DFT results

Compound & Symmetry & Case & observed & Functional & Remark & Result \\
\hline
CrMn$_2$Se$_6$ & No. 12 & - & - & hybrid DFT (HSE06) & - & calculated band gap 0.00 eV \\
CoNiAl & P3m1 & - & - & hybrid DFT (HSE06) & doubtful: the cell isn't fully relaxed & volume 12.7 Å³ per atom \\
Pd2BiTe & P-6m2 & - & - & DFT-PBEsol & - & elastic constant C13 85.90 GPa; elastic constant C33 165.3 GPa; elastic constant C44 33.42 GPa; Poisson's ratio (Hill average) 0.390; longitudinal speed of sound in a polycrystal 3.714 km/s; transverse speed of sound in a polycrystal 1.577 km/s \\
Fe5RhCu2 & I4/mmm & - & - & MACE-MPA-0 (machine-learned potential) & - & volume 12.4 Å³ per atom \\
PdRhTi$_6$ & No. 200 & - & - & DFT-PBEsol & doubtful: the average over energy may be far from the value at the Fermi level itself, and can even change the other way & density of states within about 0.2 eV of the Fermi level 1.419 states/eV per atom \\
PICl$_6$ & No. 113 & under 2 GPa pressure & - & DD-RSH-CAM & - & onset of strong absorption (10 per μm) 5.152 eV; reflectance at 589 nm 9.659 %; refractive index at 589 nm 1.902; extinction coefficient at 589 nm 0.000; refractive index at 193 nm 2.977; extinction coefficient at 193 nm 0.329 \\
Rb2IrCl2Br4 & I4/mmm & on the lattice of Cs2IrCl2Br4 & - & BLYP & doubtful: the smearing may have much effect on the result & net magnetic moment 0.07 μB per atom \\
kesterite-type ZnCu$_2$GeTe$_4$ & - & +1.5% [001] uniaxial strain & - & DFT (r2SCAN) & doubtful: the gap is so narrow that the bands may be crossed or inverted & calculated band gap 0.04 eV \\
Ga$_2$MnS$_2$Se$_2$ & No. 1 & - & - & PET-OMat-S (machine-learned potential) & - & volume 24.0 Å³ per atom \\
AlGa$_2$ScN$_4$ & No. 25 & - & - & DFT-PBEsol & - & calculated band gap 2.46 eV \\
C$_6$H$_4$Br$_2$O$_2$Se & No. 7 & under 0.5 GPa pressure & - & DFT (LDA) & doubtful & mean electron effective mass 1.07 electron masses \\
NiVSi & No. 62 & [001]–[100] shear strain: +2.25% & - & DFT (r2SCAN) & - & density of states within about 0.4 eV of the Fermi level 0.722 states/eV per atom; energy relative to the unstrained cell 1.961 meV/atom; shear stress 2.351 GPa \\
IrAsS & Pmn21 & - & - & revTPSS & doubtful: it includes the strain energy of another functional's geometry & formation energy -0.48 eV per atom \\
SnPbSeTe & No. 38 & - & - & SOGGA11 & doubtful: it includes the strain energy of another functional's geometry & formation energy -0.41 eV per atom \\
bromide of Millon's base (Hg$_2$NBr) & - & - & - & DFT-PBEsol & - & volume 26.6 Å³ per atom \\
Sc$_2$YAs$_3$ & No. 139 & lattice parameters set to YSc$_2$Sb$_3$ values & - & PET-OMAD-S (machine-learned potential) & - & bulk modulus 36 GPa \\
Li$_4$Au$_4$Ge & No. 139 & - & - & hybrid DFT (HSE06) & - & volume 16.4 Å³ per atom \\
TaNb2Co2Al7 & Cm & +0.75% uniaxial strain along [010] & - & PET-OMat-S (machine-learned potential) & - & volume 15.2 Å³ per atom \\
C$_4$H$_{20}$B$_4$Cl$_2$N$_2$O$_6$ & No. 2 & - & - & r2SCAN+D3(BJ) & - & volume 9.3 Å³ per atom \\
Sr4Ag3Ga & Pmm2 & - & - & PET-MAD-S 1.6 (machine-learned potential) & - & formation energy -0.33 eV per atom \\
Al$_3$InNAs$_3$ & No. 25 & - & - & evGW0@r2SCAN & - & calculated band gap 1.15 eV \\
SnCs$_2$Cl$_4$I$_2$ & No. 139 & - & - & revTPSS & - & median energy of the optical transitions 7.738 eV \\
FeK$_2$FCl$_4$ & No. 123 & - & - & DFT (r2SCAN) & not the ground state; doubtful: two programs disagree under PBEsol & median energy of the optical transitions 9.545 eV \\
ZnCu$_2$Pt$_6$ & No. 69 & - & - & DFT-PBEsol & - & lowest optical phonon at the zone centre (negative if imaginary) 93.03 cm⁻¹ \\
MoLi$_2$F$_6$ & No. 149 & (0001)-plane biaxial strain: -1.5% & - & hybrid DFT (HSE06) & - & net magnetic moment 0.22 μB per atom \\
PdAg$_3$La$_2$ & No. 25 & - & - & DFT (r2SCAN) & - & density of states within about 0.2 eV of the Fermi level 0.724 states/eV per atom \\
C$_6$H$_{10}$Cl$_4$N$_4$Pt & No. 2 & under 1.5 GPa pressure & C6H10Cl4N4Pt (P-1) at ambient pressure: volume = 12.77 Å³/atom (293 K, diffraction) & rVV10 & - & volume 11.5 Å³ per atom \\
Sc4AsS4 & I4/m & - & - & DFT-PBEsol & - & volume 19.5 Å³ per atom \\
AlPt$_8$ & No. 139 & -2% [001] uniaxial strain & - & MEAM (force field) & - & energy relative to the unstrained cell 2.725 meV/atom; uniaxial stress, positive in tension -2.851 GPa \\
MgZnSe2 & P-6m2 & +3% uniaxial strain along [0001] & - & DFT (r2SCAN) & - & calculated band gap 0.55 eV \\
GaRuFe & No. 8 & - & - & MACE-MPA-0 (machine-learned potential) & not the ground state & bulk modulus 173 GPa \\
Pd$_2$Fe$_5$Cr & No. 139 & - & - & rVV10 & doubtful & net magnetic moment 1.06 μB per atom \\